{"formula": "orthorhombic EuCaMgPAs", "sg": "Cmc2_1", "xc": "DFT (PBEsol)", "volume [Å³/atom]": 24.2}
{"formula": "α-FeSi2", "xc": "DFT (PBEsol)", "calculated band gap [eV]": 0.00, "experimental value": "FeSi2 (β, Cmce): band gap = 0.85 eV (direct, approximate)"}
{"formula": "monoclinic Ta2NiRh", "sg": "P2/m", "case": "(2,2) superlattice", "xc": "DFT (r2SCAN)", "mean distance from Rh to its 12 nearest neighbours [Å]": 2.781, "mean distance from Ni to its 12 nearest neighbours [Å]": 2.743}
{"formula": "trigonal TaNbCrMoC2", "sg": "P3m1", "case": "(1,1) superlattice", "xc": "DFT (PBEsol)", "formation energy [eV/atom]": -0.34}
{"formula": "tetragonal BeHgSiGeAs4", "sg": "I-4", "case": "(1,1) superlattice", "xc": "DFT (r2SCAN)", "hole mass (harmonic mean over directions) [m_e]": 0.151}
{"formula": "BaSrCa2Ag2", "sg": "Amm2", "case": "1 + 1 superlattice", "xc": "DFT (r2SCAN)", "density [g/cm³]": 4.044, "mean distance to the nearest neighbour [Å]": 3.224, "lattice constant a [Å]": 5.927, "lattice constant b [Å]": 3.901, "lattice constant c [Å]": 18.50, "mean distance from Sr to its 14 nearest neighbours [Å]": 3.818}
{"formula": "hcp Ru", "sg": "P6_3/mmc", "xc": "DFT (r2SCAN)", "volume [Å³/atom]": 13.5, "experimental value": "volume = 13.57 Å³/atom (diffraction)"}
{"formula": "monoclinic SnGe4C", "sg": "Cm", "xc": "DFT (r2SCAN)", "remark": "doubtful: the k-mesh, or the interpolation on it, may be too coarse", "density of states within about 0.4 eV of the Fermi level [states/eV per atom]": 0.104}
{"formula": "orthorhombic MnFeCoGa", "sg": "Pmm2", "case": "(2,2) superlattice", "xc": "PBEsol+DMFT", "largest lasting moment of a d shell in the paramagnet [μB]": 3.260, "largest instantaneous moment of a d shell [μB]": 3.486}
{"formula": "orthorhombic CoNiAu2Cu2In2", "sg": "Pmmm", "case": "(2,2) superlattice", "xc": "DFT (r2SCAN)", "remark": "not the ground state", "magnetic moment [μB/atom]": 0.23}
{"formula": "monoclinic CaMgPN3", "sg": "Cm", "case": "(2,2) superlattice", "xc": "RS-DDH", "median energy of the optical transitions [eV]": 10.57}
{"formula": "hexagonal TiZnGa", "sg": "P6_3/mmc", "xc": "DFT (PBEsol)", "formation energy [eV/atom]": -0.38}